HSE03 gives KLaZrTiO6 (space group I-4, no. 82) (-1.5% biaxial strain in the (001) plane) a calculated energy gap of 4.00 eV. PW91 predicts that RuRhTi2 (space group P4/mmm, no. 123) (on the lattice of RuRhAl2) has a calculated energy gap of 0.00 eV. EAM (force field) predicts that W2Co2CuAl3 (space group Pmmm, no. 47) (+0.75% biaxial strain in the (100) plane) (remark: doubtful: it relaxed to a cell whose proportions differ from the given one's by over 8%) has a strain-induced change in total energy of 0.487 meV per atom and a mean in-plane stress (negative in compression) of 0.676 GPa. PBE predicts that WCoGe (space group P-62m, no. 189) has a magnetic moment of 0.34 μ_B/atom. MACE-MPA-0+D3(BJ) (machine-learned potential) gives LuInSi2O7 (space group C2, no. 5) a Voigt–Reuss–Hill shear modulus of 65.70 GPa, a Hill Young's modulus EH of 172.0 GPa, a Poisson's ratio from the Hill-averaged bulk and shear moduli of 0.309, a longitudinal sound speed in the polycrystalline material of 6.522 km/s, a vt (polycrystal) of 3.428 km/s and a Debye temperature derived from elastic moduli of 493.6 K. PBE predicts that cubic double perovskite BYNO has a calculated direct band gap of 3.031 eV. Experimentally, it has a band gap of 3.8 eV (powder, diffuse reflectance). PBE0@PBE predicts that PbSb2O6-type calcium metaantimonate (space group P-31m, no. 162) has a calculated energy gap of 5.16 eV. As measured, it has a band gap of 3.6 eV (layered structure). PET-MAD-S 1.6 (machine-learned potential) gives Ga2AlN3 (space group P3m1, no. 156) a Voigt–Reuss–Hill shear modulus of 117.4 GPa, a Hill Young's modulus EH of 293.3 GPa, an elastic tensor component C11 of 388.3 GPa, an elastic tensor component C12 of 115.3 GPa, an elastic tensor component C13 of 80.68 GPa and an elastic tensor component C33 of 423.4 GPa.